DFT results

| crystal | symmetry | case | theory | result | measured |
|---|---|---|---|---|---|
| triclinic CuMnO₂ | P1̄, #2 | (001) in-plane biaxial strain of +1% | GGA-PBEsol | V/N 11.3 A^3/atom | unstrained CuMnO2 (C2/m): volume 11.38 Å³/atom (diffraction) |
| orthorhombic MgHg₂Zn₃Te₆ | Pmm2, #25 | at 2 gigapascals | PBEsol+D3 | reciprocal of the direction-averaged inverse hole effective mass 0.193 m0 | - |